Simulation summary

## Ag2GaAlSe4 (space group I-4)
G0W0 with spin-orbit coupling results
calculated band gap: 2.0 eV

## Mo2O3 (space group R-3c)
r2SCAN+U+rVV10 results
calculated band gap: 3.4 eV

## PdTiZr (space group Amm2)
r2SCAN+rVV10 results
calculated band gap: 0.0 eV

## orthorhombic Mo4O11 (space group Pnma)
DFT-HSE06 results
calculated band gap: 0.0 eV

## Mg3La4O9 (space group Cc)
DFT-HSE06 results
calculated band gap: 4.7 eV

## BeNd2SrO5 (space group Pna2_1)
DFT-HSE06 results
remark: 4f levels left out
calculated band gap: 5.4 eV

## PdRh3La6 (space group P2_1/m)
r2SCAN+rVV10 results
calculated band gap: 0.0 eV

## In2Ho5Te2 (space group Cmce)
DFT-r2SCAN results
remark: 4f levels left out
calculated band gap: 0.0 eV

## Rb4BeP2 (space group R-3m)
DFT-HSE06 results
calculated band gap: 1.7 eV

## Zn3BeO4 (space group I-42m)
DFT-HSE06 results
calculated band gap: 3.4 eV

## CoC2N4H2 (space group Pnnm)
DFT-HSE06 results
calculated band gap: 3.2 eV

## ordered Mg0.5Hg0.5Se (space group I-42d)
DFT-HSE06 results
calculated band gap: 1.7 eV

## AgIr(SO4)2 (space group C2/m)
DFT-HSE06 results
calculated band gap: 3.7 eV

## Na2Zn2S3 (space group C2/c)
DFT-HSE06 results
calculated band gap: 3.4 eV
measured: band gap = 3.6 eV (powder, diffuse reflectance)

## AgMo2SbO8 (space group C2/m)
DFT-HSE06 results
calculated band gap: 2.4 eV

## ordered Sn0.5Si0.5O2 (space group Cmcm)
DFT-HSE06 results
calculated band gap: 3.7 eV

## Ca7Ge3N2 (space group I4/mmm)
DFT-HSE06 results
calculated band gap: 0.0 eV

## Ca4GeN4 (space group P2_1/c), start: r²SCAN
GW (G₀W₀@r2SCAN) results
calculated band gap: 2.7 eV

## Zr4O5N2 (space group I4cm)
DFT-HSE06 results
calculated band gap: 3.6 eV

## Fe-langasite NbFe3Ba3Si2O14
DFT-HSE06 results
calculated band gap: 4.1 eV

## ordered CdTe0.25Se0.25S0.5 (space group I-42m)
r2SCAN+rVV10 results
calculated band gap: 1.1 eV

## ZrB (space group Cmcm)
DFT-PBEsol results
calculated band gap: 0.0 eV
measured: ZrB (cubic, Fm-3m): band gap = 0 eV (a metal, no gap)

## NbFeTe3 (space group P2_1/m)
DFT-r2SCAN results
calculated band gap: 0.1 eV

## SnLa2Te (space group C2/c)
DFT-HSE06 results
calculated band gap: 0.0 eV

## MoMg3O6 (space group R3)
DFT-HSE06 results
calculated band gap: 3.8 eV

## Al2SiTe (space group I-42d)
G0W0 with spin-orbit coupling results
calculated band gap: 1.7 eV

## RbZn2Sb2 (space group I4/mmm)
DFT-r2SCAN results
calculated band gap: 0.0 eV

## 27R-SiC (space group R3m)
DD-RSH-CAM results
calculated band gap: 3.1 eV
measured: SiC (2H, P63mc): band gap = 3.33 eV (indirect, exciton gap)

## cubic Laves phase Ir2Y
DFT-r2SCAN results
calculated band gap: 0.0 eV
measured: band gap = 0 eV (a metal, no gap)

## ZnMg2LaP3 (space group P6_3/mmc)
DFT-r2SCAN results
calculated band gap: 0.8 eV

## ordered BTe0.0625Se0.9375 (space group Cm)
DD-RSH-CAM with spin-orbit coupling results
calculated band gap: 2.9 eV

## AgCu4Sc5 (space group P4/mmm)
r2SCAN+rVV10 results
calculated band gap: 0.0 eV